Computed values

crystal & space group & method & volume [Å³ per atom] & lab value \\
\hline
Tl$_{3}$AgNa$_{2}$S$_{6}$ & C2/m & r2SCAN & 22 & - \\
MgSb$_{2}$O$_{6}$ & P$\bar{3}$1m & vdW-DF3-opt1 & 12 & MgSb2O6 (P42/mnm): volume 10.97 Å³/atom (diffraction) \\